r²SCAN run on InGe2TaTe8 (Cm) finished: density of states within about 0.4 eV of the Fermi level = 0.266 states/eV per atom
MEAM (force field) run on titanium nitride (P63/mmc), -1% [11-20] uniaxial strain finished: energy relative to the unstrained cell = 2.089 meV/atom, uniaxial stress, positive in tension = -7.000 GPa
PBE+D3(BJ) run on Sn2SSe3 (P3m1) finished: bulk modulus = 34 GPa
PET-MAD-S 1.6 (machine-learned potential) run on Al4C2Si (R3m) (remark: doubtful: it relaxed to a cell whose proportions differ from the given one's by over 8%) finished: bulk modulus = 103 GPa
GGA-PBEsol run on CaMgSc4Se8 (F-43m) finished: volume = 26 Å³ per atom
GGA-PBE run on PbCaZr2O6 (Cmmm) finished: bulk modulus = 149 GPa
GGA-PBEsol run on C54 titanium disilicide, 1.5 GPa finished: density of states within about 0.2 eV of the Fermi level = 0.360 states/eV per atom, Drude plasma energy (mean over directions) = 5.165 eV, resistivity times mean free path, ρλ (mean over directions) = 12.18 10⁻¹⁶ Ω m² [lab value: TiSi2 (Fddd) at ambient pressure: plasma energy 4.2 eV (optical)]
vdW-DF-cx run on Y3TaO7 (Cmmm), lattice fixed to that of La3TaO7 (remark: doubtful) finished: hole mass (harmonic mean over directions) = 1.596 m_e
LAK run on Ca2ZrTiO6 (Fm-3m) finished: formation energy = -3.4 eV per atom
GGA-PBE run on SnCdSSe (R3m), lattice fixed to that of SnGeSSe finished: theoretical band gap = 0.2 eV
GGA-PBE run on SnCd2Te3 (I4/mmm), on the lattice of SnGe2Te3 finished: mean distance to the nearest neighbour = 3.043 Å, mean distance from the Cd site to its 6 nearest neighbours = 3.068 Å
GGA-PBEsol run on HfZr3O8 (Pmm2), -1.2% uniaxial strain along [001] finished: volume = 11 Å³ per atom
GGA-PBEsol run on sodium metaphosphate (R-3c) finished: volume = 8 Å³ per atom [lab value: NaPO3 (P21/c): volume 13.00 Å³/atom (diffraction)]
GGA-PBE run on B2NAs (P-4m2), -1% [001] uniaxial strain finished: volume = 10 Å³ per atom
GGA-PBE run on cadmium germanium phosphide chalcopyrite finished: volume = 23 Å³ per atom [lab value: volume 22.15 Å³/atom (diffraction)]
PET-OMat-S (machine-learned potential) run on Nb2HfO6 (P42/mnm) finished: volume = 12 Å³ per atom